Simulation summary

SrCrTeO6 in C2, monoclinic was studied in r2SCAN+U+rVV10, where its maximum local magnetic moment equals 1.68 μ_B, its saturation magnetisation μ_0M_s equals 0.00 T and its ferromagnetic stabilization energy relative to the lowest competing magnetic order equals -2 meV per magnetic atom.
Within r2SCAN, Li2Ti3O6 in P-1, triclinic is found to have a maximum local magnetic moment of 0.20 μ_B, a saturation magnetisation μ_0M_s of 0.00 T, an unsigned degree of spin polarisation at E_F of 0.0 % and a ferromagnetic stabilization energy relative to the lowest competing magnetic order of -31.2 meV per magnetic atom.
CoUO4 in Imma, orthorhombic was studied in r2SCAN+U, where its maximum local magnetic moment equals 2.57 μ_B, its saturation magnetisation μ_0M_s equals 0.00 T and its ferromagnetic stabilization energy relative to the lowest competing magnetic order equals -1 meV per magnetic atom.
Within r2SCAN, BaCo2(PO4)2·H2O in C2, monoclinic is found to have a maximum local magnetic moment of 2.54 μ_B, a saturation magnetisation μ_0M_s of 0.00 T and a ferromagnetic stabilization energy relative to the lowest competing magnetic order of -12 meV per magnetic atom.
Within PBE, D03 Fe3Co in Fm-3m is found to have a maximum local magnetic moment of 2.65 μ_B, a saturation magnetisation μ_0M_s of 2.35 T, an unsigned degree of spin polarisation at E_F of 18 % and a ferromagnetic stabilization energy relative to the lowest competing magnetic order of 230 meV per magnetic atom. Experiment gives Fe3Co (phase not stated) a saturation magnetisation of 2.504 T (298 K).
Within r2SCAN, CaMn3GeO8 in Cm, monoclinic is found to have a maximum local magnetic moment of 4.09 μ_B, a saturation magnetisation μ_0M_s of 0.08 T and a ferromagnetic stabilization energy relative to the lowest competing magnetic order of -20 meV per magnetic atom.
Within r2SCAN, La2Hg3Ga in P6/mmm, hexagonal is found to have a maximum local magnetic moment of 0.09 μ_B, a saturation magnetisation μ_0M_s of 0.03 T, an unsigned degree of spin polarisation at E_F of 15 % and a ferromagnetic stabilization energy relative to the lowest competing magnetic order of 4 meV per magnetic atom.
Within r2SCAN, LiAgCuF4 in I-4 is found to have a maximum local magnetic moment of 0.72 μ_B, a saturation magnetisation μ_0M_s of 0.00 T and a ferromagnetic stabilization energy relative to the lowest competing magnetic order of -5 meV per magnetic atom.
K3Gd2Cu2Mo4O20 in P1, triclinic was studied in r2SCAN (remark: the magnetic order is undecided), where its maximum local magnetic moment equals 6.88 μ_B, its saturation magnetisation μ_0M_s equals 0.36 T, its unsigned degree of spin polarisation at E_F equals 100 % and its ferromagnetic stabilization energy relative to the lowest competing magnetic order equals 0.0 meV per magnetic atom.
MnOF2 in I4/mcm, tetragonal was studied in r2SCAN+U, where its maximum local magnetic moment equals 2.87 μ_B, its saturation magnetisation μ_0M_s equals 0.68 T, its unsigned degree of spin polarisation at E_F equals 100 % and its ferromagnetic stabilization energy relative to the lowest competing magnetic order equals 111 meV per magnetic atom.
Within PBE, potassium hexafluoroplatinate(V) (KPtF6) in R-3, rhombohedral is found to have a maximum local magnetic moment of 0.36 μ_B, a saturation magnetisation μ_0M_s of 0.09 T, an unsigned degree of spin polarisation at E_F of 100 % and a ferromagnetic stabilization energy relative to the lowest competing magnetic order of 13 meV per magnetic atom.
ferberite (ferrous tungstate) in P2/c, monoclinic was studied in r2SCAN+U, where its maximum local magnetic moment equals 3.45 μ_B, its saturation magnetisation μ_0M_s equals 0.00 T and its ferromagnetic stabilization energy relative to the lowest competing magnetic order equals -5 meV per magnetic atom. Experiment gives FeWO4 (P2/c) an ordered moment of 4.75 μB (for Fe, at 30 K, by neutron diffraction, on a powder).
Within r2SCAN+U, NaMnSbO4 in Imma, orthorhombic is found to have a maximum local magnetic moment of 4.05 μ_B, a saturation magnetisation μ_0M_s of 0.00 T and a ferromagnetic stabilization energy relative to the lowest competing magnetic order of -14 meV per magnetic atom.
Within PBE, CsFeSiO4 in P6_3, hexagonal is found to have a maximum local magnetic moment of 3.57 μ_B, a saturation magnetisation μ_0M_s of 0.00 T and a ferromagnetic stabilization energy relative to the lowest competing magnetic order of -33.3 meV per magnetic atom.
GdPtAu4 in R3m was studied in r2SCAN, where its maximum local magnetic moment equals 7.08 μ_B, its saturation magnetisation μ_0M_s equals 0.73 T, its unsigned degree of spin polarisation at E_F equals 28 % and its ferromagnetic stabilization energy relative to the lowest competing magnetic order equals 5 meV per magnetic atom.
Gd2Pt in Pnma, orthorhombic was studied in r2SCAN, where its maximum local magnetic moment equals 7.19 μ_B, its saturation magnetisation μ_0M_s equals 2.30 T, its unsigned degree of spin polarisation at E_F equals 15 % and its ferromagnetic stabilization energy relative to the lowest competing magnetic order equals 5 meV per magnetic atom.
iron(II) orthophosphate (Fe3(PO4)2) in P2_1/c, monoclinic was studied in r2SCAN+U (remark: the magnetic order is undecided), where its maximum local magnetic moment equals 3.42 μ_B, its saturation magnetisation μ_0M_s equals 0.27 T and its ferromagnetic stabilization energy relative to the lowest competing magnetic order equals -4 meV per magnetic atom.
Li3MgOsO5 in C2/c was studied in r2SCAN, where its maximum local magnetic moment equals 1.38 μ_B and its saturation magnetisation μ_0M_s equals 0.39 T.
Within r2SCAN+U, FeVO(PO4) in C2/c, monoclinic is found to have a maximum local magnetic moment of 3.52 μ_B, a saturation magnetisation μ_0M_s of 0.26 T and a ferromagnetic stabilization energy relative to the lowest competing magnetic order of -4 meV per magnetic atom.
InTaS3I in Pca2_1, orthorhombic was studied in r2SCAN+rVV10 (remark: the magnetic order is undecided), where its maximum local magnetic moment equals 0.29 μ_B, its saturation magnetisation μ_0M_s equals 0.05 T and its unsigned degree of spin polarisation at E_F equals 56 %.
MnFe3 in P4/mmm, tetragonal was studied in r2SCAN, where its maximum local magnetic moment equals 3.20 μ_B, its saturation magnetisation μ_0M_s equals 0.00 T, its unsigned degree of spin polarisation at E_F equals 0.0 % and its ferromagnetic stabilization energy relative to the lowest competing magnetic order equals -42 meV per magnetic atom.
Within r2SCAN, FeThTe3 in Cmcm, orthorhombic is found to have a maximum local magnetic moment of 3.35 μ_B, a saturation magnetisation μ_0M_s of 0.00 T and a ferromagnetic stabilization energy relative to the lowest competing magnetic order of -58 meV per magnetic atom.
Within r2SCAN, Ba2UTiO6 in Fm-3m is found to have a maximum local magnetic moment of 1.08 μ_B, a saturation magnetisation μ_0M_s of 0.16 T, an unsigned degree of spin polarisation at E_F of 100 % and a ferromagnetic stabilization energy relative to the lowest competing magnetic order of 8 meV per magnetic atom.
Within r2SCAN, MnRhN in P4/mmm is found to have a maximum local magnetic moment of 3.12 μ_B, a saturation magnetisation μ_0M_s of 0.00 T, an unsigned degree of spin polarisation at E_F of 0.0 % and a ferromagnetic stabilization energy relative to the lowest competing magnetic order of -116.6 meV per magnetic atom.